First-principles data

## Cr2O3 in Immm, temperature: 300, grain: 20
r2SCAN+U results
remark: without scattering by spins
r2SCAN+U Boltzmann-transport lattice thermal conductivity κ_l along the highest-κ direction at 300 K: 99.44 W/(m K)
average κ_L at 300 K without isotope scattering (r2SCAN+U, phonon BTE): 73.00 W/(m K)
r2SCAN+U phonon thermal conductivity in the a direction at 300 K from Boltzmann transport theory: 99.44 W/(m K)
lattice thermal conductivity along the b axis at 300 K (BTE, r2SCAN+U): 53.99 W/(m K)
κ_L along c at 300 K (r2SCAN+U, phonon BTE): 61.63 W/(m K)
expt.: Cr2O3 (R-3c): thermal conductivity 7.5 W/(m K) (ceramic), thermal conductivity 16 W/(m K) (300 K)

## brannerite-type cobalt metavanadate, temperature: 300
r2SCAN+U results
remark: without scattering by spins
r2SCAN+U Boltzmann-transport lattice thermal conductivity κ_l along the highest-κ direction at 300 K: 7.15 W/(m K)
average κ_L at 300 K without isotope scattering (r2SCAN+U, phonon BTE): 4.83 W/(m K)
r2SCAN+U phonon thermal conductivity in the a direction at 300 K from Boltzmann transport theory: 4.06 W/(m K)
lattice thermal conductivity along the b axis at 300 K (BTE, r2SCAN+U): 7.15 W/(m K)
κ_L along c at 300 K (r2SCAN+U, phonon BTE): 3.93 W/(m K)

## Mg6Ni3Mn2O12 in No. 5, temperature: 300
r2SCAN+U results
remark: without scattering by spins
r2SCAN+U Boltzmann-transport lattice thermal conductivity κ_l along the highest-κ direction at 300 K: 10.02 W/(m K)
average κ_L at 300 K without isotope scattering (r2SCAN+U, phonon BTE): 9.79 W/(m K)
r2SCAN+U phonon thermal conductivity in the a direction at 300 K from Boltzmann transport theory: 9.35 W/(m K)
lattice thermal conductivity along the b axis at 300 K (BTE, r2SCAN+U): 10.02 W/(m K)
κ_L along c at 300 K (r2SCAN+U, phonon BTE): 9.67 W/(m K)

## PtVO4 in No. 65, temperature: 300
r2SCAN+U results
remark: without scattering by spins
r2SCAN+U Boltzmann-transport lattice thermal conductivity κ_l along the highest-κ direction at 300 K: 78.54 W/(m K)
average κ_L at 300 K without isotope scattering (r2SCAN+U, phonon BTE): 49.90 W/(m K)
r2SCAN+U phonon thermal conductivity in the a direction at 300 K from Boltzmann transport theory: 33.84 W/(m K)
lattice thermal conductivity along the b axis at 300 K (BTE, r2SCAN+U): 36.25 W/(m K)
κ_L along c at 300 K (r2SCAN+U, phonon BTE): 78.54 W/(m K)

## LuCuO2 in No. 194, temperature: 300
r2SCAN+U results
r2SCAN+U Boltzmann-transport lattice thermal conductivity κ_l along the highest-κ direction at 300 K: 23.96 W/(m K)
average κ_L at 300 K without isotope scattering (r2SCAN+U, phonon BTE): 22.04 W/(m K)
four-phonon contribution to the total scattering rate of heat-carrying phonons at 300 K (BTE, r2SCAN+U): 10.0 %
MFP above which phonons contribute half of κ_L at 300 K from the Boltzmann transport equation with r²SCAN+U: 176.7 nm
r2SCAN+U phonon thermal conductivity in the a direction at 300 K from Boltzmann transport theory: 20.64 W/(m K)
lattice thermal conductivity along the b axis at 300 K (BTE, r2SCAN+U): 20.64 W/(m K)

## Pb2MoO4 in No. 14, temperature: 300
r2SCAN+U results
remark: without scattering by spins
r2SCAN+U Boltzmann-transport lattice thermal conductivity κ_l along the highest-κ direction at 300 K: 3.28 W/(m K)
average κ_L at 300 K without isotope scattering (r2SCAN+U, phonon BTE): 2.47 W/(m K)
r2SCAN+U phonon thermal conductivity in the a direction at 300 K from Boltzmann transport theory: 3.28 W/(m K)
lattice thermal conductivity along the b axis at 300 K (BTE, r2SCAN+U): 2.07 W/(m K)
κ_L along c at 300 K (r2SCAN+U, phonon BTE): 2.03 W/(m K)

## Cs3Cu5O4 in C2/m, temperature: 300
r2SCAN+U results
r2SCAN+U Boltzmann-transport lattice thermal conductivity κ_l along the highest-κ direction at 300 K: 0.50 W/(m K)
average κ_L at 300 K without isotope scattering (r2SCAN+U, phonon BTE): 0.37 W/(m K)
four-phonon contribution to the total scattering rate of heat-carrying phonons at 300 K (BTE, r2SCAN+U): 24.7 %
MFP above which phonons contribute half of κ_L at 300 K from the Boltzmann transport equation with r²SCAN+U: 1.2 nm
r2SCAN+U phonon thermal conductivity in the a direction at 300 K from Boltzmann transport theory: 0.25 W/(m K)
lattice thermal conductivity along the b axis at 300 K (BTE, r2SCAN+U): 0.35 W/(m K)

## Hg4Fe2In3Cr3O16 in No. 166, temperature: 300
r2SCAN+U results
remark: without scattering by spins
r2SCAN+U Boltzmann-transport lattice thermal conductivity κ_l along the highest-κ direction at 300 K: 3.58 W/(m K)
average κ_L at 300 K without isotope scattering (r2SCAN+U, phonon BTE): 3.39 W/(m K)
r2SCAN+U phonon thermal conductivity in the a direction at 300 K from Boltzmann transport theory: 3.27 W/(m K)
lattice thermal conductivity along the b axis at 300 K (BTE, r2SCAN+U): 3.27 W/(m K)
κ_L along c at 300 K (r2SCAN+U, phonon BTE): 3.58 W/(m K)